We ran WC on SiO2 (I4/m) and found that its calculated minimum direct band gap is 6.365 eV. When SiO2 (P42/mnm) is measured, the optical gap is 8.75 eV (single crystal, 290 K, optical absorption threshold).